Computed values

Within r2SCAN+SOC, a (10-10) slab of trigonal PdAuSb2 [No. 164] (7.4 Å slab) is found to have a workfunction of 4.82 eV.

triclinic Cd3Zn3SeTe5 [No. 1] was studied in HSE06, where its calculated largest energy gap near the Fermi level equals 1.242 eV and its calculated electronic gap between occupied and empty levels equals 1.242 eV.

tetragonal CoIn5 [No. 140] was studied in MS-B86bl, where its DOS within ~0.4 eV of E_F equals 0.482 states/eV per atom.

A neutral Sr vacancy in SrPd2S4 [P21/m] (28-atom cell, from the pure elements) was studied in r2SCAN, where its defect formation enthalpy ΔH_f equals 6.37 eV.

A neutral vacancy on the Cu sublattice (VCu) in tetragonal NbRh2Cu [No. 123] (32-atom supercell) was studied in HSE06, where its DOS within ~0.4 eV of E_F equals 0.193 states/eV per atom.

A (101) slab of tetragonal Ti5AlPb2 [No. 140] (11.6 Å slab) was studied in PBEsol, where its surface formation energy equals 1.71 J m⁻².

monoclinic TaMoRuCo2Rh3 [No. 6] was studied in r2SCAN, where its mass density equals 12.48 g cm⁻³, its mean nearest-neighbour (NN) spacing equals 2.616 Å, its lattice parameter along the a axis equals 5.348 Å, its unit cell dimension b equals 4.278 Å, its lattice parameter c equals 5.374 Å and its conventional unit-cell parameter β equals 119.4 °.

Within r2SCAN, tetragonal Al4NPAs2 [No. 121] is found to have an electron effective mass m* of 0.23 mₑ.

monoclinic AlGa3O4 [No. 5] was studied in LDA, where its calculated energy gap equals 2.10 eV.

Within r2SCAN, a neutral W self-interstitial (W_i) in rhombohedral WSi4C5 [No. 160] (40-atom supercell) is found to have a DOS within ~0.4 eV of E_F of 0.150 states/eV per atom.

Within HSE06, a neutral vacancy on the O sublattice (VO) (next to 2 Fe) in trigonal Ba3Fe2PbO9 [No. 164] (30-atom supercell) is found to have a DOS within ~0.4 eV of E_F of 0.048 states/eV per atom, a spin polarisation in the vicinity of the Fermi level of 99.97 %, a total spin moment m_s of the cell of 18 μB and a largest single-site spin moment (m_max) of 3.848 μB.

Cs2Tl3Cl5 [C2/m] was studied in r2SCAN, where its electron effective mass m* equals 0.86 mₑ.

Within vdW-DF-C09, NbV2Ga2 [C2/m] (remark: doubtful: it includes the strain energy of another functional's geometry) is found to have a ΔE_f of -0.21 eV/atom.

Within r2SCAN, a (10-10) slab of hexagonal LuPtSn [No. 189] (12.8 Å slab) is found to have a DOS within ~0.2 eV of E_F of 0.490 states/eV per atom.

A neutral vacancy on the S sublattice (VS) (next to 3 Cd and 1 Mg) in monoclinic Mg2Cd3HgS6 [No. 8] (36-atom supercell) was studied in optB86b-vdW, where its calculated largest energy gap near the Fermi level equals 1.497 eV and its calculated electronic gap between occupied and empty levels equals 1.497 eV.

The (100) surface of CaFeCoC2 [I-4m2] (10.2 Å film) was studied in r2SCAN, where its mean nearest-neighbour (NN) spacing equals 2.041 Å, its slab thickness between the outermost nuclei equals 8.642 Å and its shortest interatomic distance equals 1.802 Å.

cubic DyHg [No. 221] was studied in MACE-MPA-0 (machine-learned potential), where its V/N equals 25.8 Å³ per atom. Experiment gives it a volume of 24.84 Å³/atom (diffraction).

In incorporated on the Ag sublattice (InAg) in orthorhombic Ca5Ag2Cd [No. 69] (1-in-8 replacement) was studied in r2SCAN, where its lattice parameter along the a axis equals 11.46 Å, its unit cell dimension b equals 11.47 Å, its lattice parameter c equals 14.97 Å, its average distance from the dopant site to its 9 nearest neighbors equals 3.205 Å and its per-atom volume change ΔV/V_0 equals 1.128 %.

Within vdW-DF3-opt2, S incorporated on the Te sublattice (STe) (next to 3 Sb) in a sheet of ScSbSe2Te (1-in-6 replacement) (remark: doubtful) is found to have a VBM depth below vacuum of 5.13 eV.

The (010) surface of MgZr3Pt2PdAl2 [Amm2] (12.4 Å film) was studied in BEEF-vdW, where its surface formation energy equals 2.00 J m⁻².

A neutral Ru antisite on the Y site (RuY) in tetragonal Y2RuNi3Ga4 [No. 115] (30-atom simulation cell, with respect to the elemental phases) was studied in HSE06 (remark: doubtful: it includes the strain energy of another functional's geometry), where its defect formation enthalpy ΔH_f equals 3.88 eV.

Within PBEsol, Sc2Hf2N3 [C2/m] is found to have an incompressibility of 191 GPa.

Within HSE06, Ba incorporated on the K sublattice (BaK) in monoclinic K4AuCuAs2 [No. 12] (1-in-16 replacement) is found to have a calculated largest energy gap near the Fermi level of 1.590 eV and a calculated electronic gap between occupied and empty levels of 0.000 eV.

Cr3Fe [R-3m] was studied in PBEsol (remark: without LO-TO splitting), where its highest Γ-point phonon frequency equals 345 cm^-1.

Within EV93, Sb substituting for S (site 1 of 4) in Nb2MoVS8 [P-6m2] (12.5% Sb) is found to have a DOS within ~0.4 eV of E_F of 0.340 states/eV per atom, a spin polarisation in the vicinity of the Fermi level of -23.81 %, a total spin moment m_s of the cell of 1.605 μB and a largest single-site spin moment (m_max) of 0.947 μB.

Within PBEsol, a (111) slab of fluorite-type NpH2 (8.9 Å slab) (remark: not the ground state) is found to have a workfunction of 3.31 eV.

A neutral Ge self-interstitial (Ge_i) in orthorhombic Ag2FeGeSe4 [No. 31] (32-atom simulation cell, with respect to the elemental phases) was studied in r2SCAN (remark: doubtful: it includes the strain energy of another functional's geometry), where its defect formation enthalpy ΔH_f equals 1.93 eV.

Within MACE-MPA-0+D3(BJ) (machine-learned potential), Ru incorporated on the Nb sublattice (RuNb) in cubic Sr2AlNbO6 [No. 225] (1-in-4 replacement) is found to have a substitutional energy of 6.60 eV.

Within r2SCAN, orthorhombic Ca2CuO3 [No. 71] is found to have a DOS within ~0.4 eV of E_F of 0.125 states/eV per atom.

Within SCAN, a (11-20) slab of trigonal TlCdSbCl6 [No. 149] (3.4 Å slab) is found to have a calculated E_g^dir of 2.580 eV.

Within HSE06, a (010) slab of triclinic CsHIF7 [No. 2] (15.5 Å slab) is found to have a calculated energy gap of 6.50 eV.

A sheet of TiSnTaS6 [Cm] (2 layers) was studied in rVV10, where its workfunction equals 5.79 eV.